formula & space group & case & measured & method & remark & result \\
\hline
SnSTe & - & 2D sheet & - & DFT (PBEsol) & - & density of states within about 0.2 eV of the Fermi level 0.188 states/eV per atom \\
BiTiO3 & Pm-3m & - & - & DFT (PBEsol) & - & density of states within about 0.2 eV of the Fermi level 0.451 states/eV per atom; shear modulus (Hill average) 50.58 GPa; Young's modulus (Hill average) 139.6 GPa; elastic constant C11 311.7 GPa; elastic constant C12 135.2 GPa; elastic constant C44 34.23 GPa \\
rhombohedral intermetallic Zr2V3Fe & R-3m & - & - & DFT (PBEsol) & - & density of states within about 0.2 eV of the Fermi level 0.962 states/eV per atom \\
monoclinic platinum palladium nickel silicide Pt2PdNiSi4 & Pm & at p = 5 GPa & - & DFT-LDA & - & density of states within about 0.2 eV of the Fermi level 0.287 states/eV per atom \\
NbO2 & P42/mnm & on the lattice of RuO2 & - & DFT (PBEsol) & - & density of states within about 0.2 eV of the Fermi level 0.619 states/eV per atom \\
L12 Cu3Pd & Pm-3m & ε_biax = -4.5% in the (001) plane & - & PBE+D2 & - & density of states within about 0.2 eV of the Fermi level 0.349 states/eV per atom; mean Fermi velocity 7.151 10⁵ m/s \\
rhombohedral ordered Zr0.5Ti0.5N & R-3m & - & - & DFT (PBEsol) & - & density of states within about 0.2 eV of the Fermi level 0.386 states/eV per atom; mean Fermi velocity 7.024 10⁵ m/s \\
orthorhombic ordered W0.5Mo0.5Se3 & Amm2 & - & - & r²SCAN+rVV10 & - & density of states within about 0.2 eV of the Fermi level 0.417 states/eV per atom \\
tetragonal intermetallic Al2Rh & P4/mmm & - & - & r2SCAN meta-GGA & - & density of states within about 0.2 eV of the Fermi level 0.383 states/eV per atom; mean Fermi velocity 7.625 10⁵ m/s \\
cubic lanthanum iron oxide LaFeO3 & Pm-3m & at p = 3 GPa & LaFeO3 (orthorhombic perovskite, Pnma) at ambient pressure: ordered moment 4.6 μB (for Fe) & DFT (PBEsol) & - & density of states within about 0.2 eV of the Fermi level 0.482 states/eV per atom; spin polarisation near the Fermi level -65.47 %; largest spin moment on one atom 2.352 μB; enthalpy relative to the R-3c structure 9.98 meV/atom \\
trigonal Pb3Ge2Si & P3m1 & at p = 1 GPa & - & DFT (PBE) & - & density of states within about 0.2 eV of the Fermi level 0.147 states/eV per atom \\
hexagonal Zr2CTe & P63/mmc & - & - & r2SCAN meta-GGA & - & density of states within about 0.2 eV of the Fermi level 0.227 states/eV per atom \\
InBP2 & P-4m2 & - & - & PBEsol+D3(BJ) & doubtful & density of states within about 0.2 eV of the Fermi level 0.033 states/eV per atom \\
rhombohedral Ge2C3 & R3m & - & - & SCAN & - & density of states within about 0.2 eV of the Fermi level 0.121 states/eV per atom \\
Pt & Im-3m & - & - & WC & doubtful & density of states within about 0.2 eV of the Fermi level 0.998 states/eV per atom \\
WMo2ReS8 & - & sheet & - & RPBE & - & density of states within about 0.2 eV of the Fermi level 0.369 states/eV per atom \\
trigonal MoTaS3Se & P3m1 & - & - & rev-vdW-DF2 & - & density of states within about 0.2 eV of the Fermi level 0.418 states/eV per atom \\
rhombohedral intermetallic TaMo & R-3m & - & - & DFT (PBEsol) & - & density of states within about 0.2 eV of the Fermi level 0.911 states/eV per atom \\
Heusler InFeCo2 & Fm-3m & - & - & LDA (VWN) & doubtful & density of states within about 0.2 eV of the Fermi level 0.401 states/eV per atom; spin polarisation near the Fermi level 10.01 % \\
titanium nitride TiN & - & [001], [110] shear strain component = +4.5% & - & r2SCAN meta-GGA & - & density of states within about 0.2 eV of the Fermi level 0.409 states/eV per atom; mean Fermi velocity 7.199 10⁵ m/s; energy relative to the unstrained cell 10.77 meV/atom; shear stress 8.110 GPa \\
trigonal GeWS2Te2 & P3m1 & - & - & DFT-LDA & - & density of states within about 0.2 eV of the Fermi level 0.531 states/eV per atom \\
MnBi & P63/mmc & +2.4% biaxial strain in the (0001) plane & unstrained MnBi (P63/mmc): ordered moment 3.5 μB (single crystal, for Mn, 300 K, single-crystal neutron diffraction) & r2SCAN meta-GGA & - & density of states within about 0.2 eV of the Fermi level 0.371 states/eV per atom; mean Fermi velocity 5.920 10⁵ m/s; spin polarisation near the Fermi level 0.45 %; largest spin moment on one atom 3.806 μB \\
hcp Ta & P63/mmc & - & - & DFT-LDA & - & density of states within about 0.2 eV of the Fermi level 1.351 states/eV per atom \\
tetragonal hafnium palladium germanide HfPdGe & P4/nmm & - & - & r2SCAN meta-GGA & - & density of states within about 0.2 eV of the Fermi level 0.681 states/eV per atom \\
monoclinic ordered Co2Hf0.5Zr0.5Si2 & C2/m & +0.75% [001] uniaxial strain & - & DFT (PBE) & - & density of states within about 0.2 eV of the Fermi level 0.541 states/eV per atom; energy relative to the unstrained cell 0.583 meV/atom; uniaxial stress, positive in tension 1.760 GPa \\
orthorhombic intermetallic W3Mo4 & Fmmm & ε_biax = +1.6% in the (001) plane & - & DFT (PBE) & - & density of states within about 0.2 eV of the Fermi level 0.570 states/eV per atom; energy relative to the unstrained cell 11.09 meV/atom; mean in-plane stress, positive in tension 6.949 GPa \\
AlP & P-6m2 & - & - & DFT (PBE) & - & density of states within about 0.2 eV of the Fermi level 0.310 states/eV per atom; mean Fermi velocity 11.27 10⁵ m/s; energy relative to the wurtzite structure 484.0 meV/atom \\
rhombohedral Ge5Si2C3 & R3m & [0001], [11-20] shear strain component = +2.4% & - & GFN1-xTB (tight binding) & - & density of states within about 0.2 eV of the Fermi level 0.102 states/eV per atom; energy relative to the unstrained cell -2.479 meV/atom; shear stress -0.144 GPa \\
orthorhombic zirconium niobium titanium silicide ZrNbTi2Si4 & Pmm2 & - & - & DFT (PBEsol) & - & density of states within about 0.2 eV of the Fermi level 0.553 states/eV per atom \\
FePtB2 & Imma & - & - & DFT (PBE) & - & density of states within about 0.2 eV of the Fermi level 0.531 states/eV per atom; spin polarisation near the Fermi level -50.86 %; largest spin moment on one atom 0.775 μB \\
tetragonal In2AsN & P-4m2 & ε_biax = -2% in the (001) plane & - & r2SCAN meta-GGA & doubtful & density of states within about 0.2 eV of the Fermi level 0.134 states/eV per atom \\
trigonal Ga2InSbAs2 & P3m1 & - & - & r2SCAN meta-GGA & doubtful & density of states within about 0.2 eV of the Fermi level 0.013 states/eV per atom \\